DFT results

According to TPSS, Hf<sub>4</sub>VN<sub>5</sub> [R-3m, No. 166] has a DOS near E<sub>F</sub> (about ±0.2 eV) of 0.406 states/eV per atom.
At the DFT (PBE) level, delafossite LaCuO2 [R-3m] shows a calculated energy gap of 2.54 eV.
Measurements on Sc2O3 (Ia-3) find a volume of 11.92 Å³/atom (diffraction). At the DFT (PBEsol) level, Sc<sub>2</sub>O<sub>3</sub> [C2/m, No. 12] shows a volume of 11.9 Å^3/atom.
At the DFT (PBE) level, MgZn<sub>2</sub>O<sub>3</sub> [Cm, No. 8] shows a shortest Mg nearest-neighbour distance of 1.978 Å and a longest center-to-vertex distance in the Mg coordination polyhedron of 1.997 Å.
According to DFT (PBE), Mg3Er2Co2 [Pnma] has a lattice parameter along the a axis of 18.42 Å, a unit cell dimension b of 3.844 Å and a length of lattice vector c of 7.911 Å.
At the r2SCAN meta-GGA level, MgLaAlO<sub>4</sub> [I4mm, No. 107] shows a hole effective mass (harmonic mean over directions) of 2.000 m_0.
At the DFT-LDA level, Ti [Im-3m, No. 229] shows a DOS near E<sub>F</sub> (about ±0.2 eV) of 2.287 states/eV per atom and a ⟨v<sub>F</sub>⟩ of 3.024 10⁵ m/s.
At the r2SCAN meta-GGA level, TaTi<sub>3</sub>Si<sub>4</sub> [Pmmm, No. 47] (+0.8% biaxial strain in the (001) plane) shows a longest center-to-vertex distance in the Ti coordination polyhedron of 2.919 Å and a perpendicular strain ε<sub>⊥</sub> along the (001) normal of -0.765 %.
According to DFT-LDA, CdZnSeTe [R3m, No. 160] (remark: doubtful: it includes the strain energy of another functional's geometry) has a formation enthalpy of -0.46 eV atom⁻¹.
At the DFT (PBE) level, Pt2Al3 [P-3m1] shows a volume of 16.3 Å^3/atom.
According to HSE06@PBE, YAlO<sub>3</sub> [R-3, No. 148] (+1.5% biaxial strain in the (0001) plane, other dimensions held) has a calculated energy gap of 6.47 eV.
At the MS2 level, TaMoCSi [R3m, No. 160] shows a DOS near E<sub>F</sub> (about ±0.2 eV) of 0.776 states/eV per atom and a ⟨v<sub>F</sub>⟩ of 3.859 10⁵ m/s.